Calculated properties

With r2SCANh, we obtain for Sr2GeO4 (P21/m) a calculated electronic band gap of 5.23 eV.

With PET-MAD-S 1.6 (machine-learned potential), we obtain for Ta3Nb3As3Sb2P (C2, No. 5) (under 4 GPa) a lowest zone-centre optic mode frequency (negative when imaginary) of 84.64 cm-1.

With DFT-PBEsol, we obtain for Sc2PdAu (Fm-3m, No. 225) a density of electronic states g(E) within roughly 0.2 eV on either side of the Fermi level of 0.788 states/eV per atom and an average vF of 5.168 10⁵ m/s.

With HISS, we obtain for Ga3BiSeTe5 (Cm, No. 8) (at the lattice parameters of BiSb3SeTe5) a calculated direct gap Eg,dir of 0.554 eV.

Calculations on zinc-blende BeS (F-43m) (+1% biaxial strain in the (110) plane) with DFT-HSE06 (remark: without LO-TO splitting) yield a highest Γ-point phonon frequency of 573 cm-1.

Calculations on MgNiCuSn (F-43m, No. 216) with PET-OMat-S (machine-learned potential) yield a V/N of 15.3 A^3/atom.

Calculations on CaScTiPt2 (I-4m2, No. 119) with rVV10 (remark: doubtful: it includes the strain energy of another functional's geometry) yield a formation energy of -0.87 eV/atom.

With SevenNet-0 (machine-learned potential), we obtain for wolframite-type ZnWO4 (uniaxially strained by -2.4% along [001]) a V/N of 11.5 A^3/atom. In experiments on unstrained ZnWO4 (P2/c), the volume is 11.03 Å³/atom (diffraction).

Calculations on IrAsTe (P213) with DD-RSH-CAM yield a calculated electronic band gap of 1.27 eV.

Calculations on Al2HfO5 (C2/c, No. 15) with DFT-r2SCAN yield a static dielectric constant of 16.9.

With DFT-PBEsol, we obtain for ordered Sc3Cu2Al0.5In0.5 (I4/mmm, No. 139) a V/N of 17.8 A^3/atom.

Calculations on ordered Ta0.5Nb0.5Ru2Pt (I4/mmm, No. 139) with DFT-r2SCAN yield a V/N of 14.8 A^3/atom.

With DFT-r2SCAN, we obtain for MnRu3Sn8 (P422) a V/N of 20.1 A^3/atom.

Calculations on Zr3N4 (C2/m, No. 12) with DFT-r2SCAN yield a V/N of 13.6 A^3/atom. Experimentally, Zr3N4 (I-43d) has a volume of 10.94 Å³/atom (diffraction).

Calculations on Sr2CdMoO6 (I4/m, No. 87) with DFT-PBEsol (remark: doubtful) yield a hole conductivity effective mass (directional harmonic mean) of 3.433 m_0.

Calculations on AgScGeS4 (I-4, No. 82) (at the lattice parameters of AgAlGeS4) with DFT-r2SCAN (remark: without LO-TO splitting) yield a highest Γ-point phonon frequency of 401 cm-1.